DFT results

With Boltzmann equation in r²SCAN, we obtain for CsTaB₂O₆ (space group No. 166) (temperature: 300) a mean lattice thermal conductivity at 300 K by the Boltzmann equation in r2SCAN of 1.75 W/(m K). With HSE06, we obtain for Hg₂Sb₄O₅Br₄ (space group No. 15) a calculated least direct gap of 2.97 eV. With anisotropic Eliashberg theory in PBEsol, we obtain for ZrZn (space group Pm-3m) a superconducting temperature by anisotropic Eliashberg theory of 0.0 K. With r²SCAN+D4, we obtain for CuBiO₂ (space group No. 11) a volume of 15.8 Å³ per atom. With r2SCAN, we obtain for ScYGeH (space group No. 139) a calculated band gap of 0.00 eV. With HSE06, we obtain for BeCN₂ (space group No. 36) (remark: without LO-TO splitting) a highest zone-center phonon frequency of 1525 cm⁻¹. Calculations on RbAl3Te5 (space group Cm) with HSE06 yield a calculated least direct gap of 1.69 eV. Calculations on HfSiTe4 (space group Cmc21) with HSE06+D3 yield a calculated band gap of 0.66 eV. With isotropic Eliashberg theory in PBEsol, we obtain for Cu₂Yb (space group No. 74) a superconducting temperature by isotropic Eliashberg theory of 0.0 K. With r²SCAN+D4, we obtain for SbTeO₃F (space group No. 4) a lowest optical vibration at Γ of 64 cm⁻¹, a highest vibration at Γ, with the longitudinal shift of 827 cm⁻¹ and a least principal static permittivity of 12.47. Calculations on thenardite (disodium sulfate) with r2SCAN yield an electronic permittivity of 2.19, a lowest optical vibration of 86 cm⁻¹, a highest vibration at Γ, with the longitudinal shift of 1201 cm⁻¹ and a polar coupling factor 1/ε∞ − 1/ε0 of 0.268. With strained cells' levels (r²SCAN, without spin-orbit coupling), we obtain for GeSiSbP₃ (space group No. 62) (temperature: 300, bands: hse06, carriers: holes, doping: 19) a holes' deformation potential of 2.6 eV. With HSE06, we obtain for Cr₂SeSBr₂ (space group No. 25) a calculated band gap of 1.36 eV. Calculations on K₂TeOF₄ (space group No. 63) with r2SCAN yield a volume of 17.5 Å³ per atom. As measured, it has a volume of 17.95 Å³/atom (diffraction). With vdW-DF-cx, we obtain for Nb₂CSb₂ (space group No. 166) a net magnetic moment of 0.00 μB per atom. With r2SCAN, we obtain for SrSbH (space group P21/m) (element: Sb) a field gradient Vzz at Sb of -45.72 10²¹ V/m², an asymmetry η of the gradient at Sb of 0.13, a quadrupole coupling of ¹²¹Sb of 600.3 MHz and a frequency of ¹²¹Sb's highest NQR line of 179.4 MHz. Calculations on InScS₂ (space group No. 166) with optB86b-vdW yield a volume of 22.2 Å³ per atom. With r2SCAN, we obtain for ZnPtSr (space group No. 62) a volume of 21.8 Å³ per atom. With r²SCAN+rVV10, we obtain for Cs4HgP2 (space group R-3m) a density of 4.31 g/cm³, an energy above competing phases of -58 meV/atom and a cohesive energy of 2.06 eV/atom. Calculations on KLiTe (space group P-6m2) (carriers: holes) with PBEsol, with HSE06's band energies yield a hole mobility from full matrix elements, along the best axis of 20 cm²/(V s), a hole mobility in the basal plane, where the crystal is tetragonal, trigonal or hexagonal of 20 cm²/(V s), a hole mobility along c, where the crystal is tetragonal, trigonal or hexagonal of 4 cm²/(V s), a weighted hole mobility, the mobility times the density-of-states mass to the power 3/2 of 15 cm²/(V s), a momentum relaxation time of holes of 6 fs and a size of the Seebeck coefficient with 10¹⁸ holes per cm³, by that model of 480 μV/K. Calculations on lithium aluminum tetrafluoride (space group No. 216) with PBE0 yield a calculated least direct gap of 10.03 eV and a density of 1.35 g/cm³. Calculations on Ti2NbP2H2 (space group R-3m) with r2SCAN yield a formation energy of -0.86 eV per atom. Calculations on LiMg2Ga2 (space group R-3m) with PBEsol yield a volume of 18.3 Å³ per atom. Calculations on InY₂Te₆ (space group No. 139) with r²SCAN, for the best-conducting or the mean polarisation yield an energy of the lowest plasmon for the best-conducting or the mean polarisation of 15.72 eV.